When Mg3TeSe2 (Immm) (-2% biaxial strain in the (010) plane) is calculated with HSE06 hybrid DFT, the a is 3.885 angstrom, the lattice parameter b is 5.707 angstrom, the c lattice constant is 11.69 angstrom, the density is 4.593 g/cm^3, the ⟨d$_{NN}$⟩ is 2.697 angstrom and the distance from selenium to the closest atom in its first coordination shell is 2.648 angstrom.

When trigonal In$_{2}$Al$_{2}$NP$_{3}$ (#156) is calculated with SevenNet-0 (machine-learned potential), the formation energy per atom is -0.21 eV per atom.

When Au3Ag7 (C2/m) is calculated with PET-OMAD-S (machine-learned potential), the formation energy per atom is -0.04 eV per atom.

We ran WC on SnS2 (Fd-3m) and found that its calculated lowest direct band-gap energy E$_{dir}$ is 1.207 eV. As measured, SnS2 (CdI2 type, P-3m1) has a smallest direct gap of 2.88 eV (single crystal, forbidden direct transitions, optical absorption).

When Al2GeS (I-42d) (at 6 GPa) is calculated with optB88-vdW, the mean atomic volume is 20.7 Å3/atom.

When In3Ga2AlP6 (Pm) (+4.5% shear strain between [010] and [100]) is calculated with DFT (PBEsol), the calculated lowest direct band-gap energy E$_{dir}$ is 0.987 eV.

When rhombohedral In$_{7}$P$_{2}$As$_{4}$Sb (#160) (at 6 GPa) is calculated with PET-OMAD-S+D3(BJ) (machine-learned potential), the mean atomic volume is 25.2 Å3/atom.

When trigonal PbCdSnS$_{3}$ (#156) is calculated with DFT (PBEsol), the mean atomic volume is 23.0 Å3/atom.

We ran r2SCAN+D3(BJ) on Hf2S3Te (P3m1) (on the lattice of Pt2S3Te) and found that its ⟨d$_{NN}$⟩ is 2.537 angstrom and its average Hf-site bond length (6 nearest neighbors) is 2.566 angstrom.

We ran SCAN on tetragonal TiSi (titanium monosilicide) (#123) (on the lattice of TiAl) and found that its calculated electronic band gap is 0.00 eV. Experiment gives unstrained TiSi (Pnma) a band gap of 0 eV (metallic, no gap).

We ran DFT (PBEsol) on L10 NiPt (-1.2% biaxial strain in the (100) plane) and found that its N(E) within ~0.2 eV of E$_{F}$ is 1.571 states/eV per atom, its average Fermi velocity is 3.092 10⁵ m/s, its spin polarization near the Fermi level is -34.21 %, its largest atomic spin magnetic moment is 0.632 μ_B, its strain energy per atom is 4.637 meV/atom and its average of the two in-plane principal stresses (tension taken as positive) is -4.778 GPa. Experimentally, unstrained Ni0.5Pt0.5 (alloy, Fm-3m) has an ordered moment of 0.28 μB (for Ni, magnetic diffuse neutron scattering).

When tetragonal Ru$_{3}$Mo$_{3}$Ni$_{2}$ (#99) is calculated with MACE-MPA-0 (machine-learned potential), the C44 is 118.8 GPa, the ν$_{H}$ is 0.337, the isotropic aggregate V$_{P}$ is 6.232 km/s, the polycrystalline transverse sound velocity is 3.094 km/s and the θ$_{D}$ from the mean sound velocity is 430.5 K.

We ran HSE06 hybrid DFT on triclinic Mg$_{3}$HgTi$_{4}$N$_{8}$ (#1) and found that its calculated lowest direct band-gap energy E$_{dir}$ is 3.277 eV.

When hexagonal RbKSc$_{2}$S$_{4}$ (#187) is calculated with r2SCAN meta-GGA, the hole eff. mass (directional harmonic avg.) is 0.611 m_0.

We ran DFT-LDA on tetragonal CdSn$_{3}$O$_{4}$ (#99) and found that its calculated electronic band gap is 0.49 eV.

When Sn3Pb3S2Te4 (Pm) (-1% uniaxial strain along [100]) is calculated with DFT (PBEsol), the mean atomic volume is 29.6 Å3/atom.